First-principles data

Compound  Space group  Case  Functional  Result  experiment
GeSi$_{2}$O$_{6}$  C222  uniaxially strained by +1% along [100]  PBE  energy relative to the unstrained structure 0.509 meV/atom; longitudinal stress in uniaxial tension (+) or compression (−) 1.163 GPa  -
Pb$_{2}$ZrTiO$_{6}$ (lead zirconium titanium oxide)  P4/mmm  under 6 GPa  PBE  m$_{h}$* (harmonic average over directions) 0.446 m_0  -
Ni$_{9}$In$_{3}$C (nickel indium carbide)  P4/mmm  -  PBE  volume 12.6 Å^3/atom  -
CuCo$_{2}$O$_{4}$ (copper cobalt oxide)  R3m  +3% uniaxial deformation along [0001], cell otherwise fixed  MACE-MPA-0 (machine-learned potential)  energy relative to the unstrained structure 6.516 meV/atom; longitudinal stress in uniaxial tension (+) or compression (−) 6.900 GPa  -
Fe$_{3}$Au$_{3}$O$_{8}$ (iron gold oxide)  R32  -  PBE  volume 12.4 Å^3/atom  -
FePt intermetallic  R-3m  -  PET-OMat-S (machine-learned potential)  energy relative to the CsCl-type phase -75.44 meV/atom  -
Sr$_{2}$RuNbO$_{6}$ (strontium ruthenium niobium oxide)  P4/mmm  -  PBEsol  crystal density 6.180 g/cm3; mean nearest-neighbor separation 2.113 angstrom; cell length a 3.983 angstrom; lattice parameter c 7.879 angstrom; mean Ru-site bond distance (CN = 5) 1.993 angstrom  -
Si$_{3}$GeSn$_{2}$  I-4m2  under 3 GPa  HSE06@PBE  calculated minimum direct band gap 0.813 eV  -
CoPdNi$_{2}$ intermetallic  C2/m  uniaxially strained by +1% along [100]  PBEsol  magnetic moment per atom 0.86 Bohr magnetons per atom  -
VTa$_{2}$NbN$_{4}$ (vanadium tantalum niobium nitride)  P3m1  -  PBE  volume 12.5 Å^3/atom  -
CrTaO$_{4}$ (chromium tantalum oxide)  I4$_{1}$md  under biaxial strain of +2.4% in the (110) plane  PBE+U  maximum local spin moment 2.833 Bohr magnetons  -
VAu$_{4}$Zn$_{9}$ intermetallic  C2/m  -  PBE  magnetic moment per atom 0.11 Bohr magnetons per atom  -
Hg$_{2}$STe  P3m1  uniaxially strained by +2% along [0001]  Stillinger-Weber (force field)  lowest Γ-point phonon frequency excluding acoustic modes (imaginary reported as negative) 45.12 1/cm  -
Y$_{2}$InGaS$_{6}$ (yttrium indium gallium sulfide)  P-6m2  under 4.5 GPa  PET-MAD-S 1.6 (machine-learned potential)  volume 22.5 Å^3/atom  -
L12 Pd$_{3}$Mn  Pm-3m  -  r2SCAN  N(E) within ~0.2 eV of E$_{F}$ 0.781 states/eV per atom; average band velocity magnitude at E$_{F}$ 4.160 10⁵ m/s; spin polarization around the Fermi energy -33.93 %; maximum local spin moment 4.150 Bohr magnetons  Pd3Mn (phase not stated): ordered moment 4 μB (for Mn, neutron diffraction)
marcasite-type RuSb$_{2}$  Pnnm  under biaxial strain of +2% in the (001) plane  rev-vdW-DF2  volume 23.0 Å^3/atom  unstrained RuSb2 (Pnnm): volume 21.05 Å³/atom (diffraction)